{"compound": "In3NAs2", "space_group": "P3m1", "system": "at p = 4 GPa", "method": "HSE06", "calculated band gap [eV]": 0.00}
{"compound": "IrCoZnGa", "space_group": "F-43m", "method": "PBEsol", "energy of formation [eV/atom]": -0.27}
{"compound": "Nb3Si", "space_group": "I-4", "method": "r²SCAN+SOC", "volume [Å³/atom]": 17.0, "expt.": "Nb3Si (Pm-3m): volume 18.79 Å³/atom (diffraction)"}
{"compound": "Na2OsCl6", "space_group": "R-3", "method": "PBEsol+SOC", "net moment [μB/atom]": 0.16}
{"compound": "LaInS2", "space_group": "R-3m", "method": "RPA@r²SCAN", "energy of formation [eV/atom]": -1.64}
{"compound": "ZrSnTe10", "space_group": "Amm2", "system": "at 6 GPa", "method": "r²SCAN+rVV10", "lattice constant a [Å]": 12.33, "lattice constant b [Å]": 3.942, "lattice constant c [Å]": 14.39, "density [g/cm³]": 7.056, "mean distance to the nearest neighbour [Å]": 2.943, "shortest distance from Te to its first shell of neighbours [Å]": 2.899}
{"compound": "UAu2", "space_group": "Cmcm", "method": "PBEsol", "net moment [μB/atom]": 0.87}
{"compound": "Mg3CdPbSeTe4", "space_group": "Cm", "method": "MACE-MPA-0 (machine-learned potential)", "volume [Å³/atom]": 36.0}